DFT (r2SCAN) gives CuLaSr (space group Cmcm, #63) a DOS within ~0.2 eV of E_F of 1.042 states/eV per atom.
rVV10 predicts that TaWS4 (space group P-6m2) has a DOS within ~0.2 eV of E_F of 0.416 states/eV per atom, a G_H of 33.81 GPa, a polycrystalline Young's modulus (Hill) of 85.12 GPa and a polycrystalline Poisson's ratio ν (Hill average) of 0.259.
PBEsol+U gives AgAsCu2Se4 (space group I-42m, #121) a DOS within ~0.2 eV of E_F of 0.060 states/eV per atom.
DFT-PBEsol predicts that Au2CSc2 (space group R-3m, #166) has a DOS within ~0.2 eV of E_F of 0.266 states/eV per atom, a G_H of 42.02 GPa, a polycrystalline Young's modulus (Hill) of 112.9 GPa, a C11 of 157.7 GPa, a C12 of 85.31 GPa and a C13 of 96.14 GPa.
HSE12 gives Cu3Sn4 (space group C2/m, #12) (+2.25% shear strain between [100] and [010]) a DOS within ~0.2 eV of E_F of 0.296 states/eV per atom, a total energy per atom referenced to zero strain of 0.846 meV per atom and a τ_shear of 0.635 GPa.
DFT (LDA) predicts that CdHgMgMnO4 (space group Cm, #8) (on the lattice of MgCdHgZnO4) has a DOS within ~0.2 eV of E_F of 0.196 states/eV per atom, a spin polarization near E_F of 58.08 % and a maximum atom-resolved spin moment of 4.313 μ_B.
GAM gives CaF2-type NiSi2 (+3.6% biaxial strain in the (111) plane) a DOS within ~0.2 eV of E_F of 0.324 states/eV per atom, an average Fermi velocity of 6.550 10⁵ m/s, an orientationally averaged unscreened plasma frequency of 5.723 eV, an intraband plasma frequency ω_p (E ∥ ab) of 5.839 eV, a c-axis unscreened plasma energy of 5.484 eV and a (ρλ)_avg over directions of 11.81 10⁻¹⁶ Ω m². Experiment gives unstrained NiSi2 (Fm-3m) a plasma energy of 4.6 eV (Drude fit to optical constants). Experiment gives unstrained NiSi2 (Fm-3m) a plasma energy of 4.6 eV.
DFT-PBEsol predicts that Nb2Ti2CN (space group Pm) (remark: doubtful: it relaxed to a cell whose proportions differ from the given one's by over 8%) has a DOS within ~0.2 eV of E_F of 0.474 states/eV per atom, a G_H of 106.2 GPa, a polycrystalline Young's modulus (Hill) of 274.5 GPa, an orientationally averaged unscreened plasma frequency of 2.992 eV, a (ρλ)_avg over directions of 17.93 10⁻¹⁶ Ω m² and a polycrystalline Poisson's ratio ν (Hill average) of 0.292.
WC gives Al (space group Fm-3m) a DOS within ~0.2 eV of E_F of 0.380 states/eV per atom, an average Fermi velocity of 14.89 10⁵ m/s, an orientationally averaged unscreened plasma frequency of 12.41 eV and a (ρλ)_avg over directions of 5.045 10⁻¹⁶ Ω m². Measurements on Al (Fm-3m) find a plasma energy of 14.76 eV (Drude fit to measurements, epsilon infinity taken as 1) and a product of resistivity and mean free path of 7.6 10⁻¹⁶ Ω m² (single crystal, by Fuchs' model, residual resistivity against thickness).
DFT (r2SCAN) gives B19 MoRh a DOS within ~0.2 eV of E_F of 0.771 states/eV per atom and an average Fermi velocity of 5.245 10⁵ m/s.
optB88-vdW predicts that Ba2O4Ta (space group I4/mmm, #139) (at 2 GPa) has a DOS within ~0.2 eV of E_F of 0.332 states/eV per atom.
GAM gives AgIn2NiBiSb (space group C2) (at 2 GPa) a DOS within ~0.2 eV of E_F of 0.503 states/eV per atom.
DFT (LDA) predicts that Cu2PbTe3 (space group Imm2, #44) has a DOS within ~0.2 eV of E_F of 0.458 states/eV per atom.
LAK gives ScZrTi2Bi2 (space group I4mm) a DOS within ~0.2 eV of E_F of 0.741 states/eV per atom.
DFT (LDA) predicts that S4TaZr (space group Cm, #8) has a DOS within ~0.2 eV of E_F of 0.858 states/eV per atom.
r2SCAN+D3(BJ) gives S5Sn4 (space group I4/m, #87) a DOS within ~0.2 eV of E_F of 0.379 states/eV per atom.
PBEsol+SOC predicts that FeSbV (space group P63/mmc, #194) (+1.5% uniaxial strain along [1-100]) has a DOS within ~0.2 eV of E_F of 1.395 states/eV per atom and a largest single-atom μ_orb (magnitude) of 0.011 μ_B.
DFT (r2SCAN) gives AlC2SeTi4 (space group P-6m2, #187) (on the lattice of Ti4GaC2Se) a DOS within ~0.2 eV of E_F of 0.248 states/eV per atom.
r2SCAN+rVV10 predicts that TiVW (space group I4mm) has a DOS within ~0.2 eV of E_F of 1.393 states/eV per atom and an average Fermi velocity of 3.214 10⁵ m/s.
DFT-PBEsol predicts that Au5Pt (space group Cmmm, #65) has a DOS within ~0.2 eV of E_F of 0.324 states/eV per atom.
hybrid DFT (HSE06) gives TaNbCo6 (space group Fm-3m) (+2% biaxial strain in the (110) plane) a DOS within ~0.2 eV of E_F of 0.375 states/eV per atom, a total energy per atom referenced to zero strain of 15.75 meV per atom and an average of the two in-plane principal stresses (tension taken as positive) of 10.59 GPa.
DFT-PBEsol gives CaScSe2 (space group P4/mmm) a DOS within ~0.2 eV of E_F of 0.399 states/eV per atom, an average Fermi velocity of 5.804 10⁵ m/s, a G_H of 44.44 GPa, a polycrystalline Young's modulus (Hill) of 109.7 GPa, a C11 of 123.0 GPa and a C12 of 66.74 GPa.
r2SCAN+SOC gives AsAu2CuSe4 (space group I-42m, #121) a DOS within ~0.2 eV of E_F of 0.467 states/eV per atom.
hybrid DFT (HSE06) gives ZrTaFe2 (space group P4/mmm) a DOS within ~0.2 eV of E_F of 0.609 states/eV per atom and a maximum atom-resolved spin moment of 2.871 μ_B.
hybrid DFT (HSE06) predicts that Pd2Ta (space group Immm, #71) (+1.2% biaxial strain in the (001) plane) (remark: doubtful: the average over energy may be far from the value at the Fermi level itself, and can even change the other way) has a DOS within ~0.2 eV of E_F of 0.453 states/eV per atom.
DFT-PBEsol predicts that C4TaV2W (space group R3m, #160) has a DOS within ~0.2 eV of E_F of 0.437 states/eV per atom, a G_H of 208.7 GPa, a polycrystalline Young's modulus (Hill) of 517.8 GPa, a C11 of 592.3 GPa, a C12 of 159.8 GPa and a C13 of 232.7 GPa.
DFT-PBEsol gives CrMo3Ru2 (space group R-3m, #166) (+2.4% biaxial strain in the (11-20) plane) a DOS within ~0.2 eV of E_F of 0.741 states/eV per atom, a total energy per atom referenced to zero strain of 23.02 meV per atom and an average of the two in-plane principal stresses (tension taken as positive) of 10.35 GPa.
OFR2 gives CuSiY (space group P-6m2, #187) (remark: doubtful: it relaxed to a cell whose proportions differ from the given one's by over 8%) a DOS within ~0.2 eV of E_F of 0.570 states/eV per atom and an average Fermi velocity of 4.297 10⁵ m/s.
DFT (LDA) predicts that Fe2Ga2S5 (space group P-3m1, #164) (remark: not the ground state; doubtful) has a DOS within ~0.2 eV of E_F of 0.947 states/eV per atom.
hybrid DFT (HSE06) predicts that Ge3RuSiW (space group Cm, #8) has a DOS within ~0.2 eV of E_F of 0.285 states/eV per atom.
r2SCAN+SOC gives Al3MnRh2 (space group P4/mmm, #123) (+1% biaxial strain in the (110) plane) a DOS within ~0.2 eV of E_F of 0.291 states/eV per atom, a maximum atom-resolved spin moment of 3.033 μ_B and a largest single-atom μ_orb (magnitude) of 0.003 μ_B.
MS-PBEl predicts that AlSn2Y (space group I4/mmm, #139) has a DOS within ~0.2 eV of E_F of 0.400 states/eV per atom and an average Fermi velocity of 8.017 10⁵ m/s.